Simulation summary

Within PBEsol, ordered Ba$_2$SeBr$_{0.5}$Cl$_{1.5}$ [Cm] is found to have a volume per atom of 33.6 Å^3/atom. In experiments on unstrained InS (Pnnm), the highest zone-centre phonon is 317.6 cm⁻¹ (single crystal, 300 K, Raman scattering). Within r²SCAN+D3(BJ), InS (indium(II) sulfide) [R-3m] (shear strain of +1.5% between the [11-20] and [0001] directions) (remark: without LO-TO splitting) is found to have a highest Γ-point phonon frequency of 296 cm-1. Within r2SCAN, Na$_2$CdSnTe$_4$ [I-4] is found to have a frequency of the lowest Γ-point optical mode (negative values denote imaginary frequencies) of 29.04 cm-1. Ba$_2$Au$_2$Sn [C2/m] was studied in PBEsol, where its DOS within ~0.4 eV of E$_F$ equals 0.442 states/eV per atom. Within r2SCAN, Y$_2$SbSe [R-3m] is found to have a formation energy of -1.73 eV/atom. Within PBEsol, ordered Rb$_{0.5}$K$_{1.5}$N$_2$F [Cm] (at a pressure of 15 GPa) (remark: without LO-TO splitting) is found to have a highest Γ-point phonon frequency of 1953 cm-1. Mg2SSe [R-3m] (-3% biaxial strain in the (0001) plane, other dimensions held) was studied in WC, where its computed lowest direct band-gap energy E$_{dir}$ equals 2.828 eV. ordered InP$_{0.5}$As$_{0.25}$Sb$_{0.25}$ [P3m1] (-2% (0001) biaxial strain) was studied in WC, where its volume per atom equals 27.3 Å^3/atom. Ca2Sn3Al [Cm] was studied in HSE06, where its formation energy equals -0.39 eV/atom. Within LDA, Na2InSbIBr5 [P1] is found to have a computed VBM–CBM gap of 1.53 eV. NaRhS$_2$ [P-3m1] was studied in SevenNet-0 (machine-learned potential) (remark: without LO-TO splitting), where its highest Γ-point phonon frequency equals 296 cm-1. Within rVV10, TaWS$_3$Te [P3m1] (ε_[1-100] = +1%, uniaxial) is found to have a frequency of the lowest Γ-point optical mode (negative values denote imaginary frequencies) of 21.16 cm-1. BaB$_2$HfO$_6$ [R-3] (ε_[11-20] = +2%, uniaxial) was studied in MACE-MPA-0+D3(BJ) (machine-learned potential), where its frequency of the lowest Γ-point optical mode (negative values denote imaginary frequencies) equals 74.75 cm-1. Within r2SCAN, NaRb$_2$TlF$_6$ [R-3] is found to have a direction-averaged optical dielectric constant of 2.194, a static refractive index n(0) averaged over directions of 1.481 and a birefringence n$_∥$ − n$_⊥$ relative to the optic axis of -0.002. SrCd$_3$O$_4$ [Pm-3m] was studied in PET-MAD-S 1.6 (machine-learned potential), where its frequency of the lowest Γ-point optical mode (negative values denote imaginary frequencies) equals 97.42 cm-1. Within HSE06, Ge$_7$S$_3$Se$_4$ [R3m] is found to have a computed VBM–CBM gap of 0.54 eV.